Calculated properties

Q: What does PBEsol give for the V₇W₂Mo₂ (001) surface in C2/m (5.7 Å thin film)?
A: The calculated energy gap is 0.0 eV.

Q: What does PBEsol give for Mn₂Fe₃Pd in C2/m (remark: doubtful)?
A: The calculated energy gap is 0.0 eV.

Task: estimate the optB88-vdW result for TiHf₂NbO₈ in Cmmm.
Answer: calculated energy gap 0.0 eV

Q: What does HSE06 give for BaNi₃ in R3̄m?
A: The calculated energy gap is 0.0 eV.

Q: What does HSE06 give for Cd₄AtCl₇ in P1 (remark: doubtful: it relaxed to a cell whose proportions differ from the given one's by over 8%)?
A: The calculated energy gap is 3.6 eV.

Task: estimate the PBEsol result for Mn3Fe2Ge3 in Fmmm.
Answer: calculated energy gap 0.0 eV

Q: What does r2SCAN give for a (100) surface slab of KGeF₃ (ca. 14 Å thick, in the ordered crystal's own setting, outermost K sites occupied by Rb)?
A: The calculated energy gap is 4.0 eV.

Experiment gives bulk Bi2O2BrI (alloy, P4/nmm) a band gap of 1.86 eV (optical absorption edge).
Task: estimate the HSE06+D3(BJ) result for a free-standing 2D crystal of Bi₂O₂BrI in P4mm (1-layer).
Answer: calculated energy gap 2.3 eV

Q: What does HISS+SOC give for the (101) surface of PtCuGa4 in P4/mmm (13.5 Å film)?
A: The calculated energy gap is 0.0 eV.

Q: What does GAM give for the In₃GaPSb₃ (010) surface in Cm (11.1 Å thin film)?
A: The calculated energy gap is 0.8 eV.

Task: estimate the HSE06 result for the LaZnRhGe₂ (100) surface in I4̄m2 (4.2 Å thin film).
Answer: calculated energy gap 0.0 eV

Q: What does r²SCAN+rVV10 give for the CoCrAs₂ (100) surface in Pmn2₁ (5.2 Å thin film)?
A: The calculated energy gap is 0.0 eV.

Q: What does HLE16 give for the In₃AlN₃P (010) surface in Cm (7.1 Å thin film)?
A: The calculated energy gap is 0.7 eV.

Task: estimate the r²SCAN+D3(BJ)-ATM result for the ordered Mg₀.₈Zn₀.₂In (001) surface in P1̄ (13.5 Å thin film).
Answer: calculated energy gap 0.0 eV

Task: estimate the HSE06 result for the Pd₂Au₂Al (101) surface in I4/mmm (8.6 Å thin film).
Answer: calculated energy gap 0.0 eV

Task: estimate the r²SCAN+D4 result for the wurtzite MgS (112̄0) surface in P6₃mc (6.0 Å thin film).
Answer: calculated energy gap 3.9 eV